DFT results

Within r2SCAN meta-GGA, Ba₂Pd₃ (021) (#64) is found to have a vacuum work function of 1.95 eV. Within HSE06 hybrid DFT, SrCaLaBiO₆ (#7) is found to have a calculated E_g of 3.76 eV. Pt₂Sn (114) (#139) was studied in r2SCAN meta-GGA, where its surface energy σ equals 1.03 J m⁻². MgZr₈ (041) (#63) was studied in r2SCAN meta-GGA, where its surface energy σ equals 1.71 J m⁻². BaC₄O₄ (100) (#140) was studied in the study of adsorption in HSE06+D4 (starting from r²SCAN+rVV10's structures), where its CO adsorption energy (HSE06+D4) equals -0.96 eV. Lu₄Hf₃O₁₂ (#2) was studied in r²SCAN+rVV10, where its mass density equals 10.03 g/cm3, its energy above the convex hull of competing phases equals -14 meV/atom and its crystal binding energy relative to isolated atoms equals 7.73 eV per atom. V on Ge's site in PdGeS3 (C2/m) was studied in the study of a defect (r²SCAN+rVV10, against HSE06's band edges), where its defect formation energy at mid-gap under the most favorable growth conditions equals 0.99 eV. Within r2SCAN meta-GGA, Fe3CoIn (Cm) is found to have a magnetic moment per atom of 1.97 Bohr magnetons per atom. Within r2SCAN meta-GGA, V3SiC (Cmcm) is found to have an elastic shear modulus of 125 GPa and a Young's modulus E of 317 GPa. Within learned potential, on a structure that it relaxed and DFT didn't, Pd₄Zn (0001) (#166) is found to have a ΔE_H* (MLFF energy and relaxation, not DFT-relaxed) of -0.62 eV. Within r²SCAN+rVV10, InSiS3 (P-31m) is found to have an enthalpy of formation of -0.73 eV per atom. rock-salt CaS (Fm-3m) was studied in r2SCAN meta-GGA, where its mass density equals 2.60 g/cm3, its energy above the convex hull of competing phases equals -399 meV/atom and its crystal binding energy relative to isolated atoms equals 4.98 eV per atom. Experiment gives CaS (Fm-3m) a density of 2.602 g/cm³ (rock salt, 298 K, X-ray density) and a cohesive energy of 228 kcal/mol (298 K). Ba₃Mn₂RuO₉ (#160) was studied in HSE06 hybrid DFT, where its calculated E_g equals 1.81 eV. Within r²SCAN+rVV10, Sb₃AsS₆ (#160) is found to have a magnetic moment per atom of 0.00 Bohr magnetons per atom. Within r²SCAN+rVV10, B1 InN (100) is found to have an EA (semi-local DFT) of 3.96 eV and an ionization energy (IE) calculated with a semilocal XC functional of 4.43 eV. Experiment gives InN (P63mc) an electron affinity of 5.8 eV (approximate value). Bi₂InS₄ (#166) was studied in RPBE (remark: on (0001)), where its RPBE electric double-layer capacitance equals 12.2 μF/cm² and its PZC (RPBE) equals 0.01 V. CdZn₂S₃ (#36) was studied in r²SCAN+rVV10, where its mass density equals 4.46 g/cm3, its energy above the convex hull of competing phases equals 4 meV/atom and its crystal binding energy relative to isolated atoms equals 3.23 eV per atom. Interstitial H in ScAu4 (I4/m) was studied in r2SCAN meta-GGA, where its Δμ_tot of the cell upon incorporation of a single H atom equals 0.00 μ_B. V_K⁰ in KAuTl (#62) was studied in r2SCAN meta-GGA, where its total magnetic moment difference (cell with one vacancy minus perfect cell) equals 0.00 μ_B. MnPdO₄ (#14) was studied in r2SCAN meta-GGA, where its maximum local magnetic moment equals 2.42 μ_B, its spontaneous magnetization equals 0.00 T and its FM stabilisation energy against the most favourable competing order equals -18 meV per magnetic atom. The (310) surface of ScNb3N4 (Pm-3m) was studied in r2SCAN meta-GGA, where its surface energy σ equals 1.75 J m⁻². Within r2SCAN meta-GGA, Hf₂ZnN (#63) is found to have an enthalpy of formation of -1.09 eV per atom. Within r2SCAN meta-GGA, Ta3In (Pm-3n) is found to have a magnetic moment per atom of 0.00 Bohr magnetons per atom. Within r²SCAN+rVV10, NbOBr₂Cl (#5) is found to have a volume of 25.2 Å^3/atom. Within r2SCAN meta-GGA, Nb₄Cu₃ (#191) is found to have a calculated E_g of 0.00 eV. Within G0W0 with spin-orbit coupling, ordered Mg₀.₂₅Zn₀.₇₅O (#8) is found to have a calculated E_g of 3.63 eV. In experiments on Mg0.25Zn0.75O (alloy, wurtzite, P63mc), the band gap is 3.8 eV (film, 300 K, optical absorption). ScZr3Sb2 (P4mm) was studied in RPA on RPBE's orbitals, for r²SCAN's lowest face, where its E_surf (RPA) equals 1.29 J m⁻². Within DFT (PBEsol), MoN (#194) is found to have an enthalpy of formation of -0.59 eV per atom. Experiment gives MoN (phase not stated) a formation enthalpy of -70 kJ/mol. CaAs₂O₆ (#162) was studied in optB86b-vdW, where its calculated minimum direct band gap equals 3.89 eV. Within DD-r²SCANH, CaSc2O4 (Pnma) is found to have a DD-r2SCANH minimum direct gap minus fundamental gap of 0.00 eV. A neutral O vacancy in SrLaNiRuO6 (Pc) (O-rich) was studied in r2SCAN meta-GGA, where its ΔE_f equals 3.90 eV. Oᵢ in orthorhombic antiperovskite Ca₃SiO (#62) was studied in the study of a defect (r²SCAN, against HSE06's band edges), where its defect formation energy at mid-gap under the most favorable growth conditions equals 1.93 eV and its formation energy of the interstitial with the Fermi level at midgap, referenced to the pure element equals -3.97 eV.